DFT results

| Crystal | Space group | System | Method | Result | expt. |
|---|---|---|---|---|---|
| Ga2SeS | - | two-dimensional structure, two monolayers in the same orientation, selenium above gallium | PBE+D3(BJ) | lattice parameter a 3.693 Å; mean nearest-neighbour (NN) spacing 2.419 Å; height difference Δz between the highest and lowest atoms 12.60 Å; interlayer separation d (center to center) 7.854 Å | - |
| WSSe | - | sheet, two layers, turned 180°, Se over S | PBE+D3(BJ) | lattice parameter a 3.217 Å; mean nearest-neighbour (NN) spacing 2.454 Å; height difference Δz between the highest and lowest atoms 10.07 Å; interlayer separation d (center to center) 6.806 Å | - |
| ScBiSe2Te | - | sheet, two layers, turned 180°, Te over a deeper Se | PBE+D3(BJ) | lattice parameter a 4.042 Å; mean nearest-neighbour (NN) spacing 2.825 Å; height difference Δz between the highest and lowest atoms 16.59 Å; interlayer separation d (center to center) 9.811 Å | - |
| SnGe3Te4 | Cm, #8 | - | DFT (PBEsol) | lattice parameter a 7.462 Å; lattice parameter b 4.227 Å; c-axis length 14.15 Å; calculated density 6.415 g/cc; mean nearest-neighbour (NN) spacing 2.864 Å; conventional unit cell angle β 100.8 deg | - |
| KSnSb | P6_3mc, #186 | - | r2SCAN meta-GGA | lattice parameter a 4.417 Å; c-axis length 13.07 Å; calculated density 4.203 g/cc; mean nearest-neighbour (NN) spacing 3.130 Å; average distance between Sn and its 3 nearest neighbours 2.916 Å | a = 4.35, c = 13.141 Å (diffraction) |
| PdNiZn2 | Pmmm, #47 | - | DFT (PBE) | lattice parameter a 2.829 Å; lattice parameter b 3.324 Å; c-axis length 5.650 Å; calculated density 9.248 g/cc; mean nearest-neighbour (NN) spacing 2.576 Å; average distance between Pd and its 12 nearest neighbours 2.709 Å | - |
| HfTiB2 | Pmc2_1, #26 | - | DFT (PBEsol) | lattice parameter a 3.120 Å; lattice parameter b 4.732 Å; c-axis length 6.278 Å; calculated density 8.886 g/cc; mean nearest-neighbour (NN) spacing 2.116 Å; average distance between B and its 2 nearest neighbours 1.835 Å | - |
| LiAlPI | P6_3mc, #186 | - | DFT (PBEsol) | lattice parameter a 4.251 Å; c-axis length 13.18 Å; calculated density 3.088 g/cc; mean nearest-neighbour (NN) spacing 2.422 Å; average distance between I and its 4 nearest neighbours 2.943 Å | - |
| HCdOCl | P63mc | - | DFT (PBEsol) | lattice parameter a 3.659 Å; c-axis length 10.21 Å; calculated density 4.629 g/cc; mean nearest-neighbour (NN) spacing 1.724 Å; average distance between Cl and its 6 nearest neighbours 2.686 Å | a = 3.67, c = 10.29 Å (E0_3 type) |
| CaAl2Si2-type BaCd2As2 | P-3m1, #164 | - | r2SCAN meta-GGA | lattice parameter a 4.551 Å; c-axis length 7.736 Å; calculated density 6.127 g/cc; mean nearest-neighbour (NN) spacing 2.869 Å; average distance between Ba and its 6 nearest neighbours 3.327 Å | a = 4.492, c = 7.689 Å (powder X-ray diffraction) |
| CdI2 | - | two-dimensional structure, bilayer, 180° twist, I above subsurface I | PBE+D3(BJ) | lattice parameter a 4.239 Å; mean nearest-neighbour (NN) spacing 2.999 Å; height difference Δz between the highest and lowest atoms 10.33 Å; interlayer separation d (center to center) 6.862 Å | - |
| MgPtHgSi | P6_3mc, #186 | - | DFT (PBE) | lattice parameter a 4.322 Å; c-axis length 9.045 Å; calculated density 10.17 g/cc; mean nearest-neighbour (NN) spacing 2.687 Å; average distance between Hg and its 11 nearest neighbours 2.943 Å | - |
| GaSe | - | two-dimensional structure, parallel-stacked bilayer, Se on top of Se | PBE+D3(BJ) | lattice parameter a 3.773 Å; mean nearest-neighbour (NN) spacing 2.468 Å; height difference Δz between the highest and lowest atoms 13.45 Å; interlayer separation d (center to center) 8.612 Å | - |
| FeBr2 | - | two-dimensional structure, parallel-stacked bilayer with Br directly above non-interfacial Br | rev-vdW-DF2 | lattice parameter a 3.671 Å; mean nearest-neighbour (NN) spacing 2.602 Å; height difference Δz between the highest and lowest atoms 9.267 Å; interlayer separation d (center to center) 6.246 Å | - |
| SnSb2Se2Te2 | - | two-dimensional structure, two monolayers in the same orientation, tellurium above tin | PBE+D3(BJ) | lattice parameter a 4.168 Å; mean nearest-neighbour (NN) spacing 2.924 Å; height difference Δz between the highest and lowest atoms 24.25 Å; interlayer separation d (center to center) 13.64 Å | - |
| HfZrNbN3 | P3m1, #156 | - | DFT (PBE) | lattice parameter a 3.204 Å; c-axis length 7.801 Å; calculated density 9.690 g/cc; mean nearest-neighbour (NN) spacing 2.242 Å; average distance between Hf and its 6 nearest neighbours 2.249 Å | - |